{"formula": "CsSc₃Te₅", "sg": "C2/m", "xc": "DFT-r2SCAN", "incompressibility [GPa]": 28}
{"formula": "NaBa₂Y₂Os₆Si₆", "sg": "I4/mmm", "xc": "DFT-r2SCAN", "surface energy weighted by Wulff facet area fractions [J m-2]": 0.57, "fraction of the Wulff shape covered by the predominant {hkl} family [%]": 76, "Wulff shape flatness": 6.35, "degree of elongation of the equilibrium particle shape": 1, "degree of sphericity of the equilibrium crystal habit": 0.56, "ΔEf (5 nm particle) [eV atom⁻¹]": -0.466}
{"formula": "Li₂B₆C₁₅N₃", "sg": "P6̄2m", "xc": "DFT-r2SCAN", "density [g cm⁻³]": 2.00, "decomposition energy ΔEd (compound minus competing phases) [meV/atom]": 79, "cohesive energy (E_coh) [eV atom⁻¹]": 6.84, "DOS at EF [per eV per atom]": 0.13}
{"formula": "V2F9", "sg": "P21/c", "xc": "r2SCAN+rVV10", "E_f [eV atom⁻¹]": -3.02}
{"formula": "PbInGe4N7", "sg": "P31c", "xc": "DFT-r2SCAN", "mean atomic volume [Å³ per atom]": 12.9}
{"formula": "KGd₃O₂NI₃", "sg": "C2/m", "xc": "HSEsol", "calculated band gap Eg [eV]": 3.48}
{"formula": "NaInSnTeSe₆", "sg": "C2", "xc": "an optimally tuned hybrid with spin-orbit coupling", "calculated band gap Eg [eV]": 1.24}
{"formula": "Cu₇Al", "sg": "Fm3̄m", "xc": "DFT-r2SCAN", "net magnetization [μB per atom]": 0.00}
{"formula": "Ba₂LuHfHO₅", "sg": "P4/mmm", "xc": "DFT-r2SCAN", "density [g cm⁻³]": 7.81, "cohesive energy (E_coh) [eV atom⁻¹]": 6.27}
{"formula": "Co36IrB35", "sg": "P1", "xc": "DFT-r2SCAN", "E_f [eV atom⁻¹]": -0.20}
{"formula": "(213)-oriented NiIr₃ surface", "sg": "I4/mmm", "xc": "DFT-r2SCAN", "surface formation energy [J m-2]": 2.71}
{"formula": "HoAl₂", "sg": "Fd3̄m", "xc": "DFT-r2SCAN", "remark": "4f moments left out", "net magnetization [μB per atom]": 0.00, "measured": "saturation moment per atom 3.1 μB (bulk magnetization)"}
{"formula": "Tl₅Cu₄Sc₁₀S₂₀", "sg": "Cmcm", "xc": "r2SCAN+rVV10", "mean atomic volume [Å³ per atom]": 20.4}
{"formula": "Zr₁₂Co₁₅Al₃₂", "sg": "R3̄m", "xc": "DFT-r2SCAN", "shear modulus [GPa]": 101, "Young's modulus E [GPa]": 244}
{"formula": "(101̄2)-oriented Sr₃La₂Pb₃ surface", "sg": "P6₃/mcm", "xc": "DFT-r2SCAN", "work function φ [eV]": 3.21}
{"formula": "yttrium arsenate", "sg": "P2₁/c", "xc": "DFT-r2SCAN", "density [g cm⁻³]": 5.10, "decomposition energy ΔEd (compound minus competing phases) [meV/atom]": 54, "cohesive energy (E_coh) [eV atom⁻¹]": 5.59, "measured": "YAsO4 (chernovite, I41/amd): density 4.866 g/cm³ (single crystal, calculated from X-ray cell)"}
{"formula": "ordered Ge₀.₁₂₅Si₀.₈₇₅C", "sg": "P3m1", "xc": "r2SCAN+rVV10", "shear modulus [GPa]": 196, "Young's modulus E [GPa]": 456}
{"formula": "(100)-oriented RbInTe₂ surface", "sg": "I4/mcm", "xc": "r2SCAN+rVV10", "surface formation energy [J m-2]": 0.30}
{"formula": "La₇Cu₈GaO₁₆", "sg": "P1̄", "xc": "r2SCANh", "calculated band gap Eg [eV]": 2.97}
{"formula": "Ba₂Cu₃Ag", "sg": "Imm2", "xc": "DFT-r2SCAN", "density [g cm⁻³]": 6.13, "decomposition energy ΔEd (compound minus competing phases) [meV/atom]": 53, "cohesive energy (E_coh) [eV atom⁻¹]": 3.16, "DOS at EF [per eV per atom]": 0.47}
{"formula": "WMoSe2S2", "sg": "P-6m2", "case": "(0001) surface", "xc": "r2SCAN+rVV10", "surface formation energy [J m-2]": 0.18}
{"formula": "La2ON", "sg": "P4/mmm", "case": "(210) surface", "xc": "DFT-r2SCAN", "work function φ [eV]": 2.23}
{"formula": "Cu₃ScO₆", "sg": "Cmmm", "xc": "r2SCAN+U+rVV10", "maximum atomic magnetic moment μ_max [μB]": 0.94, "magnetization [T]": 0.00, "ferromagnetic stabilization energy relative to the lowest competing magnetic order [meV per magnetic atom]": -48}
{"formula": "PbCdI4", "sg": "P21/c", "case": "(011) surface", "xc": "r2SCAN+rVV10", "surface formation energy [J m-2]": 0.14}